Simulation summary

We ran r²SCAN on aluminum selenide (Pna2₁) and found that its longest distance from Se to its first shell of neighbours is 3.252 Å.

We ran vdW-DF3-opt1 on Al₇Co₂Nb₂Ta (Cm) and found that its volume is 15 Å³/atom.

We ran LDA on SrPtF6 (Fm-3m) (+1.5% biaxial strain in the (001) plane) and found that its volume is 20 Å³/atom.

We ran PBEsol on Pt₂SmZn₂ (P4/mmm) (+0.8% biaxial strain in the (110) plane) and found that its lattice constant a is 4.071 Å, its lattice constant c is 5.665 Å, its density is 11.87 g/cm³, its mean distance to the nearest neighbour is 2.662 Å, its shortest distance from Pt to its first shell of neighbours is 2.543 Å and its longest distance from Pt to its first shell of neighbours is 2.618 Å.

We ran HSE06 on Föppl-structure lithium peroxide (-0.75% uniaxial strain along [1-100]) (remark: doubtful) and found that its hole mass (harmonic mean over directions) is 2.865 m_e.

We ran rev-vdW-DF2 on NbSn2S2Se4 (P3m1) (+2.4% biaxial strain in the (0001) plane) and found that its volume is 24 Å³/atom.

We ran PBEsol on FrKNaBi (P-3m1) and found that its bulk modulus is 10 GPa.

When Al₂C₂NbZr₃ (P3m1) (+2% biaxial strain in the (0001) plane) is calculated with MS2, the density of states within about 0.2 eV of the Fermi level is 0.368 states/eV per atom.

When AlCoCuRu (P4mm) (+4.5% shear strain between [001] and [110]) is calculated with PBEsol, the mean distance to the nearest neighbour is 2.422 Å, the shortest distance from Al to its first shell of neighbours is 2.412 Å and the longest distance from Al to its first shell of neighbours is 3.005 Å.

When ZrTe5 (Cmcm) (-1.5% uniaxial strain along [001]) is calculated with revPBE0, the calculated band gap is 0.5 eV. When unstrained ZrTe5 (orthorhombic Cmcm) is measured, the band gap is 0.01 eV (single crystal, 2 K, magneto-optical transmission).

When ordered Hf₀.₇₅Zr₀.₂₅S₂ (R-3m) is calculated with rev-vdW-DF2, the mean electron mass is 0.44 m_e.

We ran r²SCAN on Cu₄MoNb₅ (P4/mmm) and found that its calculated band gap is 0.0 eV.

We ran rVV10 on Al₆MoNb (P4/mmm) (-3% uniaxial strain along [001]) and found that its volume is 15 Å³/atom.

When lead orthosilicate (Pnma) (at 2.5 GPa) is calculated with HSE06, the calculated smallest direct gap is 4.353 eV.

We ran PBEsol on Au8Ge (I4/mmm) (remark: doubtful) and found that its density of states within about 0.2 eV of the Fermi level is 0.325 states/eV per atom.

We ran r2SCAN-L on Fe₂Pt (P-3m1) (at 20 GPa) and found that its net moment is 2.0 μB/atom.

When O₁₂Sc₆W (R-3) (+2% uniaxial strain along [1-100], other dimensions held) is calculated with SCAN0, the calculated band gap is 5.7 eV.

We ran PBEsol on Cr3FeAl4 (P4/mmm) (remark: not the ground state) and found that its reflectance at 589 nm is 51.50 %, its refractive index at 589 nm is 3.132, its extinction coefficient at 589 nm is 2.959, its refractive index at 193 nm is 2.679 and its extinction coefficient at 193 nm is 2.143.

We ran HSE06 on epsilon-bismuth oxide (Pccn) (-2.4% biaxial strain in the (001) plane) and found that its calculated smallest direct gap is 3.129 eV. In experiments on unstrained Bi2O3 (β, tetragonal, P-421c), the band gap is 2.58 eV.

We ran MACE-MPA-0 (machine-learned potential) on Br₂H₄O₂Pb (C2/m) (remark: doubtful: it relaxed to a cell whose proportions differ from the given one's by over 8%) and found that its bulk modulus is 11 GPa.

We ran r²SCAN on MgCo4In3 (P4/mmm) and found that its energy of formation is 0.2 eV/atom.

When rubidium tetrafluoromanganate(II) (I4/mmm) is calculated with PBEsol (remark: doubtful: two programs disagree under PBEsol), the Poisson's ratio (Hill average) is 0.309, the transverse speed of sound in a polycrystal is 2.186 km/s and the elastic Debye temperature is 279.5 K.

We ran MACE-MPA-0 (machine-learned potential) on Ir2PtNi (I-4m2) and found that its energy of formation is 0.0 eV/atom.

We ran r²SCAN on CrMn₃Ni₂ (Amm2) (+0.8% biaxial strain in the (001) plane) and found that its reflectance at 589 nm is 71.80 %, its refractive index at 589 nm is 3.880, its extinction coefficient at 589 nm is 5.588, its refractive index at 193 nm is 0.878 and its extinction coefficient at 193 nm is 2.199.